[DFT-r2SCAN] LiCu2BP2O8(OH)2 [C2/c, no. 15]: pressure coefficient of the band gap dE_g/dP = -46.3 meV/GPa, computed band gap volume deformation potential = 2.90 eV, computed volume deformation potential of the minimum direct band gap = 2.67 eV, relative change in magnetic moment per unit volumetric strain, (dM/M)/(dV/V) = 0.04, incompressibility K = 62.6 GPa
[r2SCAN+rVV10] C12H14CuN4O4 [P21]: pressure coefficient of the band gap dE_g/dP = -53.0 meV/GPa, computed band gap volume deformation potential = 0.57 eV, computed volume deformation potential of the minimum direct band gap = 2.15 eV, incompressibility K = 10.7 GPa
[DFT-r2SCAN] CsK2Yb(PO4)2 [P-3m1, no. 164]: pressure coefficient of the band gap dE_g/dP = 17.3 meV/GPa, computed band gap volume deformation potential = -0.99 eV, computed volume deformation potential of the minimum direct band gap = -1.02 eV, relative change in magnetic moment per unit volumetric strain, (dM/M)/(dV/V) = 0.02, incompressibility K = 57.0 GPa
[r2SCAN+rVV10] CsTbS2 [R-3m] (remark: 4f levels left out): pressure coefficient of the band gap dE_g/dP = -42.3 meV/GPa, computed band gap volume deformation potential = 2.02 eV, computed volume deformation potential of the minimum direct band gap = 1.66 eV, incompressibility K = 47.6 GPa
[DFT-r2SCAN] tetragonal strontium molybdate(VI): pressure coefficient of the band gap dE_g/dP = -4.9 meV/GPa, computed band gap volume deformation potential = 0.36 eV, computed volume deformation potential of the minimum direct band gap = 0.36 eV, incompressibility K = 72.8 GPa; vs measured: bulk modulus 73 GPa (from elastic constants compiled in Landolt-Börnstein)
[r2SCAN+rVV10] Rb2Pt3S4 [Fmmm, no. 69]: pressure coefficient of the band gap dE_g/dP = -46.1 meV/GPa, computed band gap volume deformation potential = 1.30 eV, computed volume deformation potential of the minimum direct band gap = 1.44 eV, incompressibility K = 28.1 GPa
[r2SCAN+rVV10] C24H22Cu2I2N4 [P-1, no. 2]: pressure coefficient of the band gap dE_g/dP = -34.7 meV/GPa, computed band gap volume deformation potential = 0.46 eV, computed volume deformation potential of the minimum direct band gap = 0.20 eV, incompressibility K = 13.4 GPa
[r2SCAN+rVV10] CuGa2AsTe2 [I-4m2, no. 119]: pressure coefficient of the band gap dE_g/dP = 84.2 meV/GPa, computed band gap volume deformation potential = -5.30 eV, computed volume deformation potential of the minimum direct band gap = -5.30 eV, incompressibility K = 62.9 GPa
[r2SCAN+U] VO(H2PO4)2 [P4/ncc]: pressure coefficient of the band gap dE_g/dP = -66.6 meV/GPa, computed band gap volume deformation potential = 3.06 eV, computed volume deformation potential of the minimum direct band gap = 3.02 eV, relative change in magnetic moment per unit volumetric strain, (dM/M)/(dV/V) = 0.22, incompressibility K = 45.9 GPa
[r2SCAN+rVV10] GaTeS3 [P2_1/c, no. 14]: pressure coefficient of the band gap dE_g/dP = -75.2 meV/GPa, computed band gap volume deformation potential = 1.61 eV, computed volume deformation potential of the minimum direct band gap = 1.70 eV, incompressibility K = 21.5 GPa
[r2SCAN+rVV10] Ba4Te3S [Pmmm]: pressure coefficient of the band gap dE_g/dP = -52.9 meV/GPa, computed band gap volume deformation potential = 1.85 eV, computed volume deformation potential of the minimum direct band gap = 1.85 eV, incompressibility K = 34.9 GPa
[r2SCAN+U] Mn3Cr3W2O16 [P1, no. 1]: pressure coefficient of the band gap dE_g/dP = 6.8 meV/GPa, computed band gap volume deformation potential = -0.86 eV, computed volume deformation potential of the minimum direct band gap = -1.08 eV, relative change in magnetic moment per unit volumetric strain, (dM/M)/(dV/V) = 0.32, incompressibility K = 126 GPa
[DFT-r2SCAN] La2ZrO5 [Pnma, no. 62]: pressure coefficient of the band gap dE_g/dP = -16.2 meV/GPa, computed band gap volume deformation potential = 2.30 eV, computed volume deformation potential of the minimum direct band gap = 0.44 eV, incompressibility K = 142 GPa
[DFT-r2SCAN] SmAsO4 [I41/amd] (remark: 4f levels left out): pressure coefficient of the band gap dE_g/dP = 43.2 meV/GPa, computed band gap volume deformation potential = -5.73 eV, computed volume deformation potential of the minimum direct band gap = -5.73 eV, incompressibility K = 132 GPa
[r2SCAN+rVV10] Rb2MoO2S2 [C2/c, no. 15]: pressure coefficient of the band gap dE_g/dP = -116 meV/GPa, computed band gap volume deformation potential = 2.15 eV, computed volume deformation potential of the minimum direct band gap = 1.07 eV, incompressibility K = 18.6 GPa
[DFT-r2SCAN] Ca2Ir3O8 [C2/m]: pressure coefficient of the band gap dE_g/dP = -5.9 meV/GPa, computed band gap volume deformation potential = 0.78 eV, computed volume deformation potential of the minimum direct band gap = 0.89 eV, relative change in magnetic moment per unit volumetric strain, (dM/M)/(dV/V) = 0.50, incompressibility K = 133 GPa